According to r2SCAN meta-GGA, rhombohedral ScInAl₂O₆ in R3, rhombohedral (remark: doubtful: it includes the strain energy of another functional's geometry) has an E_f of -3.0 eV per atom.
According to GGA-PBEsol, ferroelectric LiNbO₃ has a mean atomic volume of 11 A^3/atom. In the lab, it shows a volume of 10.62 Å³/atom (300 K, diffraction).
According to GGA-PBEsol, the (100) surface of HfO2 in P42/nmc (3.6 Å film) has a valence band maximum below the vacuum level of 6.1 eV.
According to rev-vdW-DF2, a two-dimensional crystal of trigonal FeI₂ in P3̄m1, trigonal (thickness of 3 layers) has a mean nearest-neighbour (NN) spacing of 2.803 Å, a distance between the outermost atomic planes of 16.68 Å and a mean interlayer distance of 6.718 Å.
According to r2SCAN meta-GGA, a two-dimensional crystal of Cd₂I₂BrCl has a mean nearest-neighbour (NN) spacing of 2.811 Å, a distance between the outermost atomic planes of 3.585 Å, a unit cell dimension a of 8.282 Å, a b-axis length of 14.10 Å, an average distance from I to its 3 nearest neighbors of 2.972 Å and an average distance from Br to its 3 nearest neighbors of 2.820 Å.
According to PBE+D3(BJ), O1-NiO₂ in P3̄m1, trigonal has a hole effective mass (harmonic mean over directions) of 3.412 m₀.
According to GGA-PBEsol, the neutral Vac_Pt defect in 1T-PtSe₂ in P3̄m1, trigonal (calculated in a cell of 27 atoms) has a mean outward displacement of first-shell atoms from the defect site of 0.116 Å and a largest atomic shift in the host crystal of 0.310 Å.
According to GGA-PBE, the (110) facet of rock-salt CdS (13.3 Å thick) has an E_vac − E_F of 4.9 eV. As measured, CdS (wurtzite, P63mc) has a work function of 4.4 eV (n-type).
At the PET-OMat-S (machine-learned potential) level, the (110) facet of tetragonal Y₂Sc₃N₅ in I4/mmm, tetragonal (7.0 Å thick) shows a surface energy σ of 1.0 J m-2.
According to GGA-PBEsol, the (010) surface of TiTaSi4 in Amm2 (7.1 Å film) has an E_vac − E_F of 4.7 eV.
According to GGA-PBE, the (101̄0) facet of hexagonal ZrNiAl in P6̄2m, hexagonal (6.0 Å thick) has an E_vac − E_F of 3.6 eV.
According to r2SCAN meta-GGA, the Mg_Sb defect (site 2 of 3) in a sheet of BiSb₃S₃Te₃ (1 out of 6) (remark: doubtful) has an E_vac − E_F of 5.6 eV.